{"compound": "hexagonal close-packed Ru", "system": "-1.2% biaxial strain parallel to (112̄0)", "method": "GFN1-xTB (tight binding)", "remark": "without LO-TO splitting", "ω_max(Γ) [cm⁻¹]": 229}
{"compound": "MgCo7O8", "space_group": "P3m1", "method": "rigid-ion Morse (force field)", "remark": "not the ground state; without LO-TO splitting", "ω_max(Γ) [cm⁻¹]": 656}
{"compound": "Hf₂SiN₄", "space_group": "Cc, no. 9", "method": "SevenNet-0 (machine-learned potential)", "remark": "without LO-TO splitting", "ω_max(Γ) [cm⁻¹]": 851}
{"compound": "Sn3Zn2O5", "space_group": "R-3m", "method": "MACE-MPA-0 (machine-learned potential)", "remark": "without LO-TO splitting", "ω_max(Γ) [cm⁻¹]": 410}
{"compound": "C15 Pd₂Sr", "method": "PET-MAD-S 1.6 (machine-learned potential)", "remark": "without LO-TO splitting", "ω_max(Γ) [cm⁻¹]": 216}
{"compound": "NiO", "space_group": "P4₂/mmc, no. 131", "system": "under uniaxial strain of +1% in the [100] direction", "method": "PBE", "remark": "without LO-TO splitting", "ω_max(Γ) [cm⁻¹]": 644, "experiment": "unstrained NiO (R-3m): highest zone-centre phonon 398.6 cm⁻¹ (295 K, infrared reflectivity)"}
{"compound": "CuAu-ordered GaAlN₂", "method": "SevenNet-l3i5 (machine-learned potential)", "remark": "without LO-TO splitting", "ω_max(Γ) [cm⁻¹]": 703}
{"compound": "SnTiPb₂O₆", "space_group": "Pmm2, no. 25", "method": "MACE-MPA-0 (machine-learned potential)", "remark": "without LO-TO splitting", "ω_max(Γ) [cm⁻¹]": 681}
{"compound": "zinc-blende InP", "space_group": "F4̄3m, no. 216", "method": "PET-OMat-S (machine-learned potential)", "remark": "without LO-TO splitting", "ω_max(Γ) [cm⁻¹]": 284, "experiment": "highest zone-centre phonon 302 cm⁻¹ (zinc blende, confocal micro-Raman)"}
{"compound": "Sb3AlPAs3", "space_group": "Pm", "method": "PET-OMAD-S (machine-learned potential)", "remark": "without LO-TO splitting", "ω_max(Γ) [cm⁻¹]": 270}
{"compound": "Cs3CdCl5", "space_group": "I4/mcm", "method": "PBEsol", "remark": "without LO-TO splitting", "ω_max(Γ) [cm⁻¹]": 273}
{"compound": "AuAl", "space_group": "Fd-3m", "system": "on the lattice of LiAl", "method": "LDA", "remark": "without LO-TO splitting", "ω_max(Γ) [cm⁻¹]": 260}
{"compound": "ScNi", "space_group": "Pm3̄m, no. 221", "system": "+3% biaxial strain parallel to (001)", "method": "LDA", "remark": "without LO-TO splitting", "ω_max(Γ) [cm⁻¹]": 186}
{"compound": "YGdH₂O₄", "space_group": "Pm, no. 6", "method": "MACE-MPA-0 (machine-learned potential)", "remark": "without LO-TO splitting", "ω_max(Γ) [cm⁻¹]": 3673}
{"compound": "anatase TiO₂", "system": "-1.5% biaxial strain parallel to (001)", "method": "PBEsol", "remark": "without LO-TO splitting", "ω_max(Γ) [cm⁻¹]": 657, "experiment": "unstrained TiO2 (anatase, I41/amd): highest zone-centre phonon 639 cm⁻¹ (powder, Raman)"}
{"compound": "tetragonal PtS", "system": "(100) biaxial strain, ε_∥ = +1.5%, ε_⊥ = 0", "method": "PET-OMAD-S (machine-learned potential)", "remark": "without LO-TO splitting", "ω_max(Γ) [cm⁻¹]": 437}